First-principles data

BLYP run on antimony sulfide (Sb₂S₃), two-dimensional (2D) nanosheet, uniaxial Δa/a_0 = -1.6%, with a the shortest lattice vector finished: calculated minimum direct band gap = 1.154 eV
PBE+D3(BJ) run on rhombohedral ordered AlP₀.₂₅As₀.₅Sb₀.₂₅ (R3m), under uniaxial strain of +0.5% in the [0001] direction finished: calculated minimum direct band gap = 0.751 eV
LDA run on monoclinic Al₂B₃N₃P₂ (Cm), external pressure of 5 GPa finished: calculated minimum direct band gap = 1.466 eV
HSE06@PBE run on monoclinic aluminum tantalate (AlTaO₄) (C2/m) finished: calculated minimum direct band gap = 6.250 eV
PBE0@PBE run on monoclinic ordered Ga₀.₇₅Al₀.₂₅N (Cm), Cm configuration, 42% heteroatomic pairs finished: calculated minimum direct band gap = 4.000 eV [experimental value: Ga0.75Al0.25N (alloy, P63mc): band gap 3.95 eV (film, 106 nm, 300 K, spectroscopic ellipsometry)]
GGA-PBE run on tetragonal CsInCl₄ (P4₂/nmc), external pressure of 4 GPa finished: calculated minimum direct band gap = 3.618 eV
PBE0@PBE run on orthorhombic LaYHf₂O₇ (Imma), (100)-plane biaxial strain: +1%, cell clamped out of plane finished: calculated minimum direct band gap = 6.244 eV
PBE0@PBE run on β-tridymite SiO2 (P63/mmc) finished: calculated minimum direct band gap = 7.841 eV [experimental value: SiO2 (P42/mnm): optical gap 8.75 eV (single crystal, 290 K, optical absorption threshold)]
GGA-PBE run on BiSbS₃, two-dimensional (2D) nanosheet finished: calculated minimum direct band gap = 1.263 eV
r²SCANh run on tetragonal SZO (SrZrO₃) (P4mm), external pressure of 5 GPa finished: calculated minimum direct band gap = 5.205 eV
GGA-PBEsol run on SiGe (Cm), -0.8% biaxial strain in the (010) plane finished: calculated minimum direct band gap = 0.867 eV
GGA-PBEsol run on hexagonal ordered InGa₀.₅Al₀.₅S₃ (P-6m2) (remark: doubtful: the gap is so narrow that the bands may be crossed or inverted) finished: calculated minimum direct band gap = 0.140 eV
HSE06@PBE run on monoclinic ordered Ge₀.₅Si₂.₅N₄ (Pm), under uniaxial strain of +2% in the [100] direction finished: calculated minimum direct band gap = 5.538 eV
GGA-PBEsol run on rhombohedral Zr₃Si₃N₈ (R3) finished: calculated minimum direct band gap = 2.403 eV
HSE06@PBE run on gallium(II) sulfide (GaS), two-dimensional (2D) nanosheet, uniaxial Δa/a_0 = -1.6%, with a the shortest lattice vector finished: calculated minimum direct band gap = 3.847 eV
GGA-PBEsol run on rhombohedral Al₂B₃As₅ (R3m) finished: calculated minimum direct band gap = 0.630 eV